First-principles data

## Ge3Se2S4 [P-1]
r2SCAN+D3(BJ) results
mean atomic volume: 20.7 Å³/atom

## V$_3$Mn$_3$Ga$_2$N$_2$ [P$\bar{4}$m2, no. 115], biaxial ε$_∥$ = -1.5%, (110) plane
DFT-PBE results
strain perpendicular to the (110) plane: 1.387 %

## LiScS$_2$ [R$\bar{3}$m, no. 166], biaxial ε$_∥$ = -3%, (0001) plane
DFT-PBEsol results
static ε$_r$: 18.4

## Hf3Nb3C2N4 [C2/m], C2/m order with 33% unlike pairs
DFT-PBEsol results
density of states N(E) averaged over approximately E$_F$ ± 0.4 eV: 0.340 states/eV per atom
energy difference ΔE with respect to the C2/m arrangement having 50% dissimilar-atom pairs: 5.125 meV per atom

## Sn3GeO8 [Cmmm]
r2SCAN+rVV10 results
reciprocal of the direction-averaged inverse hole effective mass: 1.467 m_0

## rock-salt gadolinium monosulfide, biaxial ε$_∥$ = +3%, (11$\bar{2}$0) plane
DFT-PBEsol results
remark: doubtful
density of states N(E) averaged over approximately E$_F$ ± 0.4 eV: 0.977 states/eV per atom

## TaNbN$_2$ [P$\bar{6}$m2, no. 187], P$\bar{6}$m2-ordered, unlike-pair fraction 25%
DFT-PBE results
remark: doubtful: it includes the strain energy of another functional's geometry
energy difference ΔE with respect to the P$\bar{3}$m1 arrangement having 25% dissimilar-atom pairs: 0.370 meV per atom

## TiCoAgAl [P4mm], -3.6% biaxial strain in the (001) plane, other dimensions held
DFT-PBEsol results
lowest zone-center optical phonon frequency (negative if imaginary): 120.2 cm^-1

## Ga$_2$AlAs$_2$Sb [P3m1, no. 156]
DFT-PBEsol results
remark: without LO-TO splitting
highest-frequency Γ mode without LO–TO splitting: 335 cm^-1

## ZrCd$_2$ [P6$_3$/mmc, no. 194]
SevenNet-l3i5 (machine-learned potential) results
Voigt–Reuss–Hill shear modulus: 20.69 GPa
isotropic Young's modulus in the Voigt–Reuss–Hill (VRH) scheme: 57.79 GPa
c$_{11}$: 118.3 GPa
c$_{12}$: 72.57 GPa
c$_{13}$: 80.48 GPa
c$_{33}$: 136.6 GPa

## ZrRuN$_2$ [P$\bar{3}$m1, no. 164]
DFT-PBE results
mean atomic volume: 11.1 Å³/atom

## MgCdHF$_3$ [Cmcm, no. 63], 6 GPa
PET-OMat-S (machine-learned potential) results
mean atomic volume: 12.1 Å³/atom

## Nb$_2$WMoSe$_8$ [Pmm2, no. 25]
r2SCAN+D3(BJ) results
a-axis lattice constant: 3.384 angstrom
lattice constant b: 12.85 angstrom
length of lattice vector c: 5.858 angstrom
crystal density: 7.152 g cm⁻³
average distance from each atom to its closest neighbor: 2.544 angstrom
d$_{min}$(W–first shell): 2.526 angstrom

## ZrPt$_3$Se$_8$ [P2/m, no. 10], 4 GPa
r2SCAN+rVV10 results
density of states N(E) averaged over approximately E$_F$ ± 0.4 eV: 0.236 states/eV per atom

## ScInN$_2$ [P4/mmm, no. 123]
PET-MAD-S 1.6 (machine-learned potential) results
configurational energy (C2/m ordering taken as zero): 12.88 meV per atom

## GaAl$_6$P$_7$ [I$\bar{4}$m2, no. 119]
PET-OMat-S+D3(BJ) (machine-learned potential) results
mean atomic volume: 20.2 Å³/atom

## Ag$_3$Cd [Pnnm, no. 58], biaxial ε$_∥$ = -0.5%, (100) plane
DFT-PBE results
density of states N(E) averaged over approximately E$_F$ ± 0.2 eV: 0.284 states/eV per atom
total energy per atom referenced to zero strain: 0.390 meV per atom
average in-plane normal stress (+ tensile, − compressive): -0.625 GPa

## NbMo7 [Im-3m]
MACE-MPA-0 (machine-learned potential) results
bulk modulus: 297 GPa

## rock-salt scandium monobismuthide [Fm$\bar{3}$m, no. 225]
DFT-PBE results
crystal density: 7.686 g cm⁻³
average distance from each atom to its closest neighbor: 3.016 angstrom
a-axis lattice constant: 6.032 angstrom
⟨d$_{NN}$⟩ (Bi site, 6-fold coordination): 3.016 angstrom
observed: a = 5.95 Å (NaCl type)

## La [Im-3m]
DFT (r2SCAN) results
a-axis lattice constant: 4.256 angstrom
crystal density: 5.984 g cm⁻³
average distance from each atom to its closest neighbor: 3.686 angstrom
d$_{min}$(La–first shell): 3.686 angstrom
distance from La to its farthest first-shell neighbor: 3.686 angstrom
observed: a = 4.26 Å (high-temperature phase above 887 °C), density 5.97 g/cm³ (γ, higher allotrope, not at 20 C)

## bridgmanite (magnesium metasilicate) [Pnma, no. 62]
mBJ results
theoretical VBM–CBM gap: 7.27 eV
observed: MgSiO3 (enstatite, Pbca): band gap 8.8 eV (300 K, normal-incidence specular reflectance)

## α-quartz silicon(IV) oxide, biaxial ε$_∥$ = -2%, (0001) plane
DFT-PBEsol results
theoretical VBM–CBM gap: 5.79 eV
observed: unstrained SiO2 (quartz, P3121): band gap 9.0 eV (approximate)

## Sb$_2$Se$_2$Te [R3m, no. 160], biaxial ε$_∥$ = -1%, (0001) plane
PBE+D3(BJ) results
strain perpendicular to the (0001) plane: 1.079 %

## GeSi3O8 [C2/m], -2.4% biaxial strain in the (001) plane
DFT-PBEsol results
lowest zone-center optical phonon frequency (negative if imaginary): 209.3 cm^-1

## Au$_4$Cu [R$\bar{3}$m, no. 166], at the lattice parameters of Au$_4$Ag
DFT-PBE results
density of states N(E) averaged over approximately E$_F$ ± 0.2 eV: 0.304 states/eV per atom

## TiO$_2$ (titanium(IV) oxide) [Pnma, no. 62]
DFT (r2SCAN) results
theoretical VBM–CBM gap: 3.56 eV
observed: TiO2 (phase not stated): band gap 3.1 eV (298 K)

## cubic hafnium(IV) oxide
DFT (r2SCAN) results
CBM effective mass: 0.81 m_0

## Mo$_2$TaNbO$_8$ [Cmm2, no. 35], biaxial ε$_∥$ = -3%, (001) plane
DFT (LDA) results
distance from O to its farthest first-shell neighbor: 2.115 angstrom
strain perpendicular to the (001) plane: 4.133 %

## Y$_2$TaAsO$_8$ [Cm, no. 8], biaxial ε$_∥$ = -2%, (100) plane
PET-OMAD-S (machine-learned potential) results
mean atomic volume: 11.9 Å³/atom

## SnSi$_2$Ge$_3$ [I$\bar{4}$m2, no. 119], biaxial ε$_∥$ = -1.5%, (001) plane
DFT-PBE results
mean atomic volume: 24.0 Å³/atom

## MnFe$_2$Pt$_4$Ni$_5$ [P4mm, no. 99]
DFT-PBEsol results
density of states N(E) averaged over approximately E$_F$ ± 0.4 eV: 0.905 states/eV per atom
spin polarization P close to the Fermi level: -33.08 %
maximum spin magnetic moment on a single atom: 3.434 μB

## S (elemental sulfur) [P3$_1$21, no. 152], biaxial ε$_∥$ = +2.4%, (11$\bar{2}$0) plane
PBE+D3(BJ) results
mean atomic volume: 24.3 Å³/atom
observed: unstrained S (Fddd): volume 25.78 Å³/atom (diffraction)